First-principles data

Compound & Space group & System & Theory & Remark & E$_{f}$ [eV per atom] & measured \\
\hline
CsSnI$_{3}$ (caesium tin iodide) & Pnma, orthorhombic & - & revPBE & doubtful: it includes the strain energy of another functional's geometry & -1.0 & - \\
NbWSe4 & C2/m & sheet, 1 layer & PBE+D3(BJ) & - & -0.6 & - \\
V$_{2}$Mn intermetallic & P$\bar{3}$m1, trigonal & - & DFT (PBE) & - & -0.2 & - \\
AlGa$_{3}$InP$_{4}$As & Cm, monoclinic & - & DFT (PBEsol) & - & -0.4 & - \\
In$_{4}$Sb$_{3}$N & P$\bar{4}$3m, cubic & - & MACE-MPA-0 (machine-learned potential) & - & 0.1 & - \\
Ge$_{2}$SSe & P2$_{1}$/m, monoclinic & - & DFT-LDA & - & -0.3 & - \\
BiSbSe2Te & R3m & - & PBE+D3(BJ) & - & -0.3 & - \\
Sn2SiGe3 & P3m1 & - & DFT-LDA & doubtful: it includes the strain energy of another functional's geometry & 0.1 & - \\
Mg$_{2}$La$_{12}$InPb intermetallic & P1, triclinic & - & DFT (PBE) & - & -0.2 & - \\
β-trisilicon tetranitride & - & - & DFT (PBE) & - & -1.1 & formation enthalpy -828 kJ/mol (powder, 298.15 K, fluorine combustion calorimetry) \\
Ga$_{4}$In$_{4}$SeS$_{3}$Te$_{4}$ & - & freestanding sheet & DFT-LDA & doubtful: it includes the strain energy of another functional's geometry & -0.4 & - \\
Al$_{2}$Ga$_{3}$P$_{3}$As$_{2}$ & Cm, monoclinic & - & PET-OMat-S (machine-learned potential) & - & -0.5 & - \\